{"compound": "LaCoAl(010) slab", "space_group": "P2_1/c, No. 14", "system": "film 8.8 angstroms in thickness", "method": "SCAN+rVV10", "work function [eV]": 3.31}
{"compound": "WMoTe2SSe", "system": "atomically thin sheet", "method": "CHGNet 0.3.0 (machine-learned potential)", "energy of mixing from WMoS3Se and WMoTe3Se as such sheets [meV/atom]": 8.864}
{"compound": "Ba2AuAs", "space_group": "Immm, No. 71", "method": "PET-OMat-S+D3(BJ) (machine-learned potential)", "bulk modulus [GPa]": 38}
{"compound": "Ba3Mg2As4", "space_group": "C2/m", "method": "PBE0", "remark": "doubtful: the run may have ended in a false, metastable or unconverged electronic or spin state", "theoretical gap between filled and empty levels [eV]": 0.112}
{"compound": "Be2Re", "system": "thin film exposing the (10-10) face, approx. thickness 11 Å, Zn instead of the outermost Be", "method": "MS-PBEl", "density of states within about 0.2 eV of the Fermi level [states/eV per atom]": 0.454}
{"compound": "Y2RhSi2(100) slab", "space_group": "P4/mbm, No. 127", "system": "film 6.5 angstroms in thickness", "method": "r2SCAN meta-GGA", "density of states within about 0.2 eV of the Fermi level [states/eV per atom]": 0.808}
{"compound": "AuInBi", "space_group": "P3m1, No. 156", "method": "r2SCAN meta-GGA", "elastic constant C44 [GPa]": 13.28, "Poisson's ratio (Hill average)": 0.418, "longitudinal speed of sound in a polycrystal [km/s]": 2.785, "transverse speed of sound in a polycrystal [km/s]": 1.047, "elastic Debye temperature [K]": 118.8}
{"compound": "SO3", "space_group": "P21/c", "system": "Nb substituting for S, 1 in 8", "method": "r2SCAN+rVV10", "net spin moment of the cell [μB]": 1, "largest spin moment on one atom [μB]": 0.722}
{"compound": "Sc3BC3(110) slab", "space_group": "P4/mmm, No. 123", "system": "film 9.3 angstroms in thickness", "method": "GGA-PBEsol", "theoretical band gap [eV]": 0.00}
{"compound": "SrRuZnP", "space_group": "P4/nmm, No. 129", "system": "neutral point defect V_Ru, 32 atoms per supercell", "method": "r2SCAN meta-GGA", "mean outward shift of the defect site's first shell of neighbours [Å]": -0.004, "largest shift of a host atom [Å]": 0.078}
{"compound": "K2PbZrTe4", "space_group": "P2/m, No. 10", "system": "neutral point defect Pb_Te (next to 3 K, 1 Pb and 2 Zr), 32 atoms per supercell, pure elements as reference", "method": "PET-MAD-S 1.6 (machine-learned potential)", "defect formation energy [eV]": 2.87}
{"compound": "InSn(11-20) slab", "space_group": "P-6m2, No. 187", "system": "film 9.7 angstroms in thickness", "method": "DFT-LDA", "remark": "doubtful: it includes the strain energy of another functional's geometry", "surface energy [J/m2]": 0.60}
{"compound": "SrMgPd2(11-20) slab", "space_group": "R-3m, No. 166", "system": "film 4.5 angstroms in thickness", "method": "GGA-PBEsol", "surface energy [J/m2]": 0.98}
{"compound": "FeCuO3(0001) slab", "space_group": "R-3, No. 148", "system": "film 4.5 angstroms in thickness", "method": "r2SCAN meta-GGA", "remark": "not the ground state", "largest spin moment on one atom [μB]": 2.032}
{"compound": "distrontium copper trioxide (Sr2CuO3)", "space_group": "Immm, No. 71", "system": "point defect La_Sr, 1/10 substitution", "method": "OFR2", "remark": "doubtful: it includes the strain energy of another functional's geometry", "substitution energy [eV]": -1.70}
{"compound": "Y3ZnGa2(10-10) slab", "space_group": "P-3m1, No. 164", "system": "film 4.3 angstroms in thickness", "method": "r2SCAN meta-GGA", "surface energy [J/m2]": 1.19}
{"compound": "BaScAsO5", "space_group": "C2/c, No. 15", "method": "vdW-DF", "theoretical widest gap near the Fermi level [eV]": 3.210, "theoretical gap between filled and empty levels [eV]": 3.210}
{"compound": "InAl4P3Sb2", "space_group": "R3m, No. 160", "method": "GGA-PBEsol", "lowest optical phonon at the zone centre (negative if imaginary) [cm⁻¹]": 37.34}
{"compound": "Sc3SiC", "space_group": "Pm-3m", "system": "Al substituting for Si, 1 in 7", "method": "DFT-LDA", "density of states within about 0.4 eV of the Fermi level [states/eV per atom]": 0.417}
{"compound": "La2Mn5B4", "space_group": "Fmmm", "method": "MACE-MPA-0 (machine-learned potential)", "volume [Å³/atom]": 13.0}
{"compound": "Ba2AuCuAs2(11-20) slab", "space_group": "P-6m2, No. 187", "system": "film 6.6 angstroms in thickness", "method": "SG4", "remark": "doubtful: the gap is so narrow that the bands may be crossed or inverted", "theoretical smallest direct gap [eV]": 0.059}
{"compound": "Mn2Rh3Sb", "space_group": "P-3m1, No. 164", "method": "r2SCAN meta-GGA", "remark": "doubtful: it includes the strain energy of another functional's geometry", "energy of formation [eV/atom]": -0.53}
{"compound": "SrNbNO2", "space_group": "I4cm, No. 108", "experiment": "SrNbNO2 (alloy, I4/mcm): band gap 1.9 eV (optical absorption edge)", "method": "MS-B86bl", "theoretical band gap [eV]": 1.81}
{"compound": "Fe3As", "space_group": "Pm-3n, No. 223", "system": "point defect Pb_As, 1/8 substitution", "method": "GGA-PBEsol", "density of states within about 0.4 eV of the Fermi level [states/eV per atom]": 0.693, "spin polarisation near the Fermi level [%]": -33.86, "net spin moment of the cell [μB]": 55.38, "largest spin moment on one atom [μB]": 2.342}
{"compound": "SiGe(001) slab", "space_group": "P4_122, No. 91", "system": "slab thickness 4.2 Å, H-passivated", "experiment": "Si0.5Ge0.5 (alloy, amorphous): optical gap 1.43 eV (film, hydrogenated a-Si,Ge:H, about 50 at.% Ge, magnetron sputtered, Tauc plot)", "method": "HSE06 hybrid DFT", "theoretical band gap [eV]": 3.35}
{"compound": "MgCd3S3Se", "space_group": "Pm, No. 6", "system": "neutral point defect V_Cd (site 1 of 3), 32 atoms per supercell", "method": "DD-RSH-CAM", "theoretical gap between filled and empty levels [eV]": 0.000, "largest spin moment on one atom [μB]": 0.452}
{"compound": "Sr2NiCu(10-10) slab", "space_group": "P6_3/mmc, No. 194", "system": "film 10.8 angstroms in thickness", "method": "HSE06 hybrid DFT", "remark": "doubtful: it includes the strain energy of another functional's geometry", "surface energy [J/m2]": 0.71}
{"compound": "Sr4Mg3Zn2", "system": "thin film exposing the (110) face, thickness t ≈ 8 Å (ordered-cell indices), Cd substitution at the outermost Zn sites", "method": "r2SCAN meta-GGA", "work function [eV]": 2.71}
{"compound": "Sc2TeSe", "space_group": "P-6m2, No. 187", "system": "neutral point defect He_i, 36 atoms per supercell", "method": "GGA-PBEsol", "density of states within about 0.4 eV of the Fermi level [states/eV per atom]": 0.704}
{"compound": "KMnCO3F", "space_group": "P-6c2, No. 188", "system": "neutral point defect V_O, 42 atoms per supercell", "method": "GGA-PBEsol", "remark": "not the ground state", "net spin moment of the cell [μB]": 30, "largest spin moment on one atom [μB]": 4.248}
{"compound": "GaAlAs2", "space_group": "P3m1, No. 156", "system": "point defect Pb_Ga (site 1 of 3), 1/12 substitution", "method": "HSE06 hybrid DFT", "remark": "doubtful: it includes the strain energy of another functional's geometry", "substitution energy [eV]": 2.13}
{"compound": "InGa7Se5S3", "space_group": "P1, No. 1", "system": "point defect Br_S (site 3 of 3), 1/6 substitution", "method": "rev-vdW-DF2", "remark": "doubtful", "net spin moment of the cell [μB]": 0.373, "largest spin moment on one atom [μB]": 0.023}